DFT-r2SCAN run on norsethite BaMg(CO3)2 in R-3c finished: bulk modulus = 76 GPa; vs expt.: bulk modulus 66.2 GPa (single crystal, single-crystal X-ray diffraction in a diamond-anvil cell)
DFT-r2SCAN run on Mo2AlB2 in P4/mbm finished: bulk modulus = 277 GPa